Simulation summary

crystal	symmetry	case	method	remark	result	experiment
orthorhombic IrMoO<sub>5</sub>	Amm2	neutral O-site vacancy (V<sub>O</sub>) (next to 1 Ir and 1 Mo), (001) biaxial strain ε = +1.2% (indexed on the ordered crystal's axes), 28 atoms per cell, elemental reference states	LAK	doubtful: it includes the strain energy of another functional's geometry	energy of formation 3.1 eV	-
3R-molybdenum(IV) telluride	R3m	two-dimensional crystal, 2-layer-thick film	HSE06@PBE	doubtful	electron affinity 3.4 eV	MoTe2 (P63/mmc): electron affinity = 4.14 eV (film, 5.6 nm, UPS valence edge combined with the Tauc gap)
orthorhombic Na<sub>5</sub>LiC<sub>6</sub>	Imm2	-	GGA-PBEsol	doubtful	reciprocal of the direction-averaged inverse hole effective mass 2.221 m_e	-
monoclinic CuAl<sub>6</sub>	C2/m	(100) facet, 5.6 Å thick layer	MACE-MPA-0 (machine-learned potential)	-	surface energy per unit area 0.8 J/m²	-